{"compound": "Li₂TeO₃", "space_group": "C2/c, No. 15", "method": "PBE+D3(BJ)", "V/N [Å³/atom]": 13, "measured": "Li2TeO3 (C2/m): volume = 27.53 Å³/atom (diffraction)"}
{"compound": "Ti3PtSi4", "space_group": "Pm", "system": "Al substituting for Si (site 2 of 4), 25% Al", "method": "PBE", "near-Fermi-level density of states (DOS, window half-width ≈ 0.4 eV) [states/eV per atom]": 0.582}
{"compound": "ordered Sn₀.₅Ge₀.₅O₂(001) surface", "space_group": "P-42₁m, No. 113", "system": "6.1 Å thick film", "method": "PBE", "remark": "doubtful: it includes the strain energy of another functional's geometry", "surface energy σ [J m-2]": 1.0}
{"compound": "strontium cobalt arsenide SrCo₂As₂", "space_group": "I4/mmm, No. 139", "system": "(101) surface, 7.4 Å thick film", "method": "PET-OMat-S (machine-learned potential)", "surface energy σ [J m-2]": 0.8}
{"compound": "B1 CaO(110) surface", "system": "3.4 Å thick film", "method": "PBE", "surface energy σ [J m-2]": 1.2, "measured": "CaO (Fm-3m): mean surface energy = 1.31 J/m² (heat of solution)"}
{"compound": "tantalum niobium oxide TaNbO₅", "space_group": "Pmn2₁, No. 31", "system": "(100) surface, 9.5 Å thick film", "method": "PBEsol", "electron affinity [eV]": 4.0}
{"compound": "Sn2GeSi", "space_group": "R-3m", "method": "PBEsol", "a [angstrom]": 4.259, "cell length c [angstrom]": 42.38}
{"compound": "tin zinc telluride SnZnTe₂", "space_group": "R3m, No. 160", "system": "In-for-Zn substitution, sublattice concentration 1/7", "method": "MACE-MPA-0+D3(BJ) (machine-learned potential)", "substitution energy [eV]": 0.1}